First-principles data

Formula	Space group	Theory	Volume per atom [Å3/atom]	experiment
tetragonal H4Na2Pt	I4/mmm	DFT (r2SCAN)	12.8	volume 13.49 Å³/atom (diffraction)